PET-OMAD-S (machine-learned potential) predicts that trigonal Pt2Cu3 in P-3m1, no. 164 has a mean atomic volume of 14.8 Å^3/atom.
GW (G0W0 from PBE) predicts that Be2C in Fm-3m (at 15 GPa) has a computed band gap E_g of 2.01 eV.
SCAN predicts that cubic magnesium silicide (Mg2Si) in Fm-3m, no. 225 has a min. optical phonon freq. at Γ (imag. as negative) of 267.9 1/cm.
PET-OMAD-S (machine-learned potential) predicts that tetragonal NaInSe2 in I4/mcm, no. 140 (remark: without LO-TO splitting) has a highest-frequency Γ mode without LO–TO splitting of 235 1/cm.
HSE06@PBE gives trigonal ordered In0.5Ga0.5N in P3m1, no. 156 (-1.2% biaxial strain in the (0001) plane) a computed lowest direct band-gap energy E_dir of 1.374 eV. As measured, In0.5Ga0.5N (alloy, wurtzite, P63mc) has a band gap of 1.75 eV (film, 295 K, optical absorption).
PET-MAD-S 1.6 (machine-learned potential) gives tetragonal GaBP2 in P-4m2, no. 115 (-1% biaxial strain in the (001) plane) a strain energy E_s of 2.238 meV per atom and an average in-plane stress (tensile positive) of -2.336 GPa.
DFT (PBEsol) gives tetragonal Ba2ZnN2 in I4/mmm, no. 139 a mean atomic volume of 21.8 Å^3/atom. When it is measured, the volume is 22.51 Å³/atom (diffraction).
rSCAN predicts that rock salt barium telluride (-1.5% uniaxial strain along [110]) has a mean atomic volume of 44.0 Å^3/atom. As measured, unstrained BaTe (Fm-3m) has a volume of 42.62 Å³/atom (diffraction).